Calculated properties

Experiment gives HgBr2 (Cmc21) a volume of 32.73 Å³/atom (diffraction).
Task: estimate the rev-vdW-DF2 result for HgBr₂ [P3̄m1].
Answer: volume 29.8 Å³/atom

Q: What does PET-OMat-S (machine-learned potential) give for Rb₄Mg₄Bi₃As [I4mm]?
A: The volume is 35.5 Å³/atom.

Q: What does r2SCAN meta-GGA give for WPd₆In [P4/mmm]?
A: The volume is 15.5 Å³/atom.

Q: What does DFT (PBEsol) give for W₂B₃ [Imm2]?
A: The volume is 9.6 Å³/atom.

Task: estimate the r2SCAN meta-GGA result for La₂ZnCdSi₂ [C2].
Answer: volume 23.8 Å³/atom

Q: What does DFT (PBEsol) give for MoNi₆Zn [P4/mmm]?
A: The volume is 11.2 Å³/atom.

Q: What does DFT (PBEsol) give for RhPt₈Pd₂ [C2/m]?
A: The volume is 14.8 Å³/atom.

Task: estimate the r2SCAN meta-GGA result for TaNbRh6 [P4/mmm].
Answer: volume 14.5 Å³/atom

Task: estimate the DFT (PBEsol) result for YScTi₂V₂Ir₄ [C222] (remark: doubtful: it relaxed to a cell whose proportions differ from the given one's by over 8%).
Answer: volume 17.8 Å³/atom

Q: What does HSE06 hybrid DFT give for YRh₂B₂C [Fmmm]?
A: The volume is 12.1 Å³/atom.

Task: estimate the r2SCAN meta-GGA result for Mg₂CuAs₂O₈ [P1̄].
Answer: volume 11.9 Å³/atom

Q: What does r2SCAN meta-GGA give for In₂CuGa [P4/mmm]?
A: The volume is 19.6 Å³/atom.

Q: What does HSEsol give for Na₃HF₂ [P3̄m1]?
A: The volume is 12.5 Å³/atom.

In experiments on HgPo (Fm-3m), the volume is 30.52 Å³/atom (diffraction).
Q: What does r2SCAN meta-GGA give for rocksalt HgPo?
A: The volume is 30.5 Å³/atom.

Q: What does DFT (PBEsol) give for Rb2KAg3C6 [C2/m]?
A: The volume is 25.0 Å³/atom.

Q: What does HSE06 hybrid DFT give for BaSrCo₄O₆ [C2/m]?
A: The volume is 14.0 Å³/atom.